Computed values

| compound | symmetry | system | measured | functional | cell volume per atom [Å^3/atom] |
|---|---|---|---|---|---|
| cubic PbSc3O | #221 | - | - | r2SCAN+rVV10 | 17.6 |
| Y11Al20MoO48 | F222 | - | - | r2SCAN meta-GGA | 10.8 |
| PbGeF6 | P21/c | no spin | - | PBE0 | 15.9 |
| cubic ZnTi | #227 | - | - | r2SCAN meta-GGA | 15.6 |
| tetragonal CdTl2GeTe4 | #121 | - | volume 31.08 Å³/atom (175 K, diffraction) | r2SCAN+rVV10 | 31.6 |
| β1-AlCu3 | #225 | - | - | r2SCAN meta-GGA | 12.0 |
| NaInS2 | I-42d | - | NaInS2 (R-3m): volume 20.76 Å³/atom (diffraction) | r2SCAN meta-GGA | 26.5 |
| V20PdSi4C7 | Cmm2 | - | - | r2SCAN meta-GGA | 11.1 |
| SrRu2Ga2C | P4/mmm | - | - | r2SCAN meta-GGA | 16.2 |
| orthorhombic AlFeMn2 | #44 | - | - | r2SCAN meta-GGA | 12.9 |
| trigonal dihafnium nitride | #164 | - | - | r2SCAN meta-GGA | 15.5 |
| CaMgSb | I4/mmm | - | - | r2SCAN+rVV10 | 26.4 |
| Pd4Ge | P-1 | - | - | DFT (PBEsol) | 14.6 |
| ZnMnSn2O6 | R3 | - | - | r2SCAN meta-GGA | 11.7 |
| CaPtCd | Pnma | - | - | r2SCAN meta-GGA | 22.1 |
| cubic SnBa3S4 | #221 | - | - | r2SCAN meta-GGA | 31.2 |